- CdVO3 in Cmcm, orthorhombic: MACE-MPA-0 (machine-learned potential) average volume per atom 17 Å3/atom [measured: CdVO3 (Pnma): volume = 13.39 Å³/atom (diffraction)]
- TaP in Fm-3m: PBEsol average volume per atom 16 Å3/atom
- magnesium aluminum oxide in Imma, orthorhombic: SevenNet-0+D3(BJ) (machine-learned potential) average volume per atom 9 Å3/atom [measured: MgAl2O4 (Fd-3m): volume = 9.45 Å³/atom (diffraction)]
- γ-titanium monoaluminide: PBE+rVV10L average volume per atom 16 Å3/atom
- CoNi in Fd-3m, cubic: PBEsol average volume per atom 10 Å3/atom
- ordered Sn0.75Si1.25C in P3m1, trigonal: PET-OMat-S (machine-learned potential) average volume per atom 16 Å3/atom
- ordered PbS0.25Se0.25Te0.5 in Pmm2, orthorhombic, (010)-plane biaxial strain: -0.8%: PBEsol average volume per atom 30 Å3/atom
- ordered Hf0.5Zr0.25Ti0.25O2 in Pmm2, orthorhombic: PBEsol average volume per atom 11 Å3/atom